According to LDA, the (100) surface of monoclinic InGaO3 (C2/m) (6.4 Å film) has an ionization potential of 7.13 eV.
According to PBE, Al₁₀Cu₄Ru (R-3m) has a density of states within about 0.4 eV of the Fermi level of 0.340 states/eV per atom.
According to PBEsol, the (0001) surface of TaGe2 (P6222) (11.2 Å film) has a surface energy of 2.03 J/m2.
According to PBE, CV₂ (P-3m1) (remark: doubtful: it includes the strain energy of another functional's geometry) has a formation energy of -0.50 eV/atom. Measurements on CV2 (phase not stated) find a formation enthalpy of -146 kJ/mol (298 K).
According to WC, the (11-20) surface of 2H-GaP (3.9-Å-thick slab) has a computed band gap of 1.98 eV. In experiments on GaP (P63mc), the band gap is 2.19 eV (nanostructure, film, 10 K, photoluminescence excitation).
According to RPBE, the (001) surface of BrKO₄ (I4₁/a) (9.8-Å-thick slab) (remark: doubtful: it includes the strain energy of another functional's geometry) has a surface energy of 0.07 J/m2.
According to LDA, the (110) surface of bcc Sr (9.9-Å-thick slab) (remark: doubtful) has a density of states within about 0.2 eV of the Fermi level of 1.019 states/eV per atom.
At the RPBE level, the (10-10) surface of C14 Mn₂Sc (P6₃/mmc) (8.4-Å-thick slab) (remark: doubtful) shows a density of states within about 0.2 eV of the Fermi level of 0.911 states/eV per atom.